First-principles data

With TPSS, we obtain for Zr3Si3N8 (space group R3, rhombohedral) ((0001) in-plane biaxial strain of -4.5%) a hole effective mass m_h* harmonically averaged over directions of 2.044 m_0.
With LAK, we obtain for CoAgAl (space group F-43m, cubic) (remark: not the ground state) a D(E) averaged from about 0.2 eV below to about 0.2 eV above E_F of 0.793 states/eV per atom, an average band velocity magnitude at E_F of 4.635 10⁵ m/s, a spin polarization around the Fermi energy of -53.17 % and a maximum site-projected spin moment of 2.145 μB.
Calculations on HgZnSe2 (space group P3m1, trigonal) with PBE+D3(BJ) (remark: doubtful) yield an elastic stiffness constant C44 of 14.95 GPa, a Poisson's ratio ν_H in the Hill approximation of 0.360, a longitudinal acoustic velocity (polycrystalline average) of 3.341 km/s, a v_t (polycrystal) of 1.561 km/s and a θ_D from the mean sound velocity of 176.3 K.
With DFT (PBEsol), we obtain for CrWN2 (space group P-3m1, trigonal) (under uniaxial strain of +2% in the [0001] direction) (remark: doubtful) an a of 2.758 Å, a lattice constant c of 5.497 Å, a theoretical density of 12.10 g cm⁻³, an average nearest-neighbor distance of 2.074 Å, a shortest W nearest-neighbour distance of 2.166 Å and a maximum first-shell W–neighbour separation r_max of 2.166 Å.
Calculations on wurtzite BeTe (-3.6% biaxial strain in (0001), no Poisson relaxation) with DFT (PBE) yield an E_strained − E_unstrained of 29.62 meV per atom and a direction-averaged in-plane stress σ_ip (positive for tension) of -6.233 GPa.
Calculations on WTiSSe3 (space group P3m1, trigonal) with optB88-vdW (remark: doubtful: it includes the strain energy of another functional's geometry) yield a formation energy from the elements of -0.9 eV atom⁻¹.
Calculations on In2AuSn (space group P-3m1, trigonal) with DFT (PBE) yield a formation energy from the elements of 0.0 eV atom⁻¹.
In experiments on PbSb2O6 (P-31m) at ambient pressure, the band gap is 3.54 eV (powder, UV-vis diffuse reflectance). With HSE06@PBE, we obtain for PbSb2O6 (space group P-31m) (at 4.5 GPa) a calculated E_g of 3.0 eV.
With DFT (PBE), we obtain for NaLaZr2O6 (space group Imm2, orthorhombic) a volume of 14 Å3/atom.
When SiC (3C, F-43m) is measured, the Debye temperature is 1200 K (300 K). Calculations on 2H-SiC (space group P6_3mc, hexagonal) with DFT-LDA yield a θ_D from the mean sound velocity of 1153 K.
With PW91, we obtain for Li2TaVO6 (space group R-3, rhombohedral) (remark: doubtful: it includes the strain energy of another functional's geometry) a formation energy from the elements of -2.5 eV atom⁻¹.
Calculations on CoCuTe3 (space group C2/m, monoclinic) (+2% biaxial strain in (001), no Poisson relaxation) with rev-vdW-DF2 yield an average nearest-neighbor distance of 2.605 Å, a shortest Co nearest-neighbour distance of 2.385 Å and a maximum first-shell Co–neighbour separation r_max of 2.613 Å.